Calculated properties

Be1 Cd1 Se1 Te1 (Pmm2, #25), under biaxial strain of +1% in the (100) plane by HSE06 => lowest q = 0 optical phonon frequency ν_opt (minus sign if imaginary) 69.16 1/cm
HfIn3N4 (Pm-3m) by PBEsol => electronic DOS in a window of about ±0.4 eV centered on the Fermi energy 0.253 states/eV per atom, arithmetic mean of the Voigt and Reuss shear moduli 67.83 GPa, Hill Young's modulus EH 181.0 GPa, frequency of the highest optical mode at Γ in the computed cell 464.2 1/cm, ΔH_mix relative to HfN (Fm-3m) and InN (Fm-3m) 151.1 meV/atom, Voigt-Reuss-Hill Poisson ratio ν_VRH 0.334
Hf2ZrRh (P4/mmm) by PBEsol => K0 135 GPa
BaCuP (I41md) by vdW-DF2 => average volume per atom 25.7 Å3/atom
Ba4ZnO5 (I4) by rigid-ion Morse (force field) (remark: doubtful: it relaxed to a cell whose proportions differ from the given one's by over 8%) => lowest q = 0 optical phonon frequency ν_opt (minus sign if imaginary) -108.2 1/cm
strontium digallide (P6/mmm, #191), at the lattice parameters of LaGa2 by PBEsol => basal-plane ρe-ph at room temperature 40.08 μΩ·cm, c-axis electron-phonon resistivity at room temperature 60.81 μΩ·cm, dimensionless electron–phonon coupling λel-ph 0.510, electronic mean free path at room temperature 4.502 nm
sodium metaborate (Cc, #9) by MACE-MPA-0 (machine-learned potential) => arithmetic mean of the Voigt and Reuss shear moduli 20.32 GPa, Hill Young's modulus EH 52.88 GPa, Voigt-Reuss-Hill Poisson ratio ν_VRH 0.301, longitudinal wave velocity of the polycrystalline aggregate 5.901 km s⁻¹, transverse wave speed cT in a polycrystalline solid 3.149 km s⁻¹, Debye characteristic temperature from elastic data 441.7 K
Al5As3Sb2 (I-4m2) by PBEsol => electron band mass 0.24 m_0
Cu1 Ga2 Mo2 Ni2 Ru1 (C222, #21) by PBEsol => Debye characteristic temperature from elastic data 324.5 K
Ga1 N1 Sc3 (P6_3/mmc, #194) by LDA => electronic DOS in a window of about ±0.2 eV centered on the Fermi energy 0.875 states/eV per atom
sulphur trioxide (P2_1/c, #14) by r2SCAN+D3(BJ) => b lattice parameter 4.046 angstrom, volumetric mass density 2.561 g/cm3, avg. NN distance rNN 1.463 angstrom, β angle of the conventional unit cell 109.8 ° [experiment: a = 6.2, b = 4.06, c = 9.31 Å (X-ray diffraction, on the paper's own axes), density 2.42 g/cm³ (asbestos-like form)]
Cd1 S5 Sr4 (I4/mmm, #139) by r²SCAN => electron band mass 0.37 m_0